Calculated properties

## triclinic Cd₂Zn₄Se₄STe in P1
PBEsol results
remark: doubtful
one-third of the trace of the high-frequency dielectric tensor: 7.466
direction-averaged n(0): 2.732

## trigonal RbKTeSe in P3m1
HSE06 results
average volume per atom: 41.6 Å³/atom

## fluorite-type CoSi₂ in Fm3̄m, under biaxial strain of -1% in the (001) plane
LDA results
average volume per atom: 12.2 Å³/atom
experiment: unstrained CoSi2 (Fm-3m): volume = 12.87 Å³/atom (diffraction)

## hexagonal AlB₂N₃ in P6₃mc, at a pressure of 8 GPa
r2SCAN results
volume change: -2.563 %